DFT results

HSE06 gives PbZnTe2 (space group P-4m2) a theoretical direct gap E_g,dir of 1.781 eV.
PBE predicts that Al3GaCdMgO8 (space group R3m) has a theoretical direct gap E_g,dir of 3.201 eV.
Experiment gives unstrained Sn3N4 (Fd-3m) a band gap of 1.6 eV (powder, soft X-ray absorption and emission spectroscopy). HSEsol gives β-Sn3N4 ((0001) biaxial strain, ε = -3%) a theoretical direct gap E_g,dir of 1.529 eV.
GW (G₀W₀@PBEsol) gives ScTaO4 (space group P-4m2) a theoretical direct gap E_g,dir of 4.469 eV.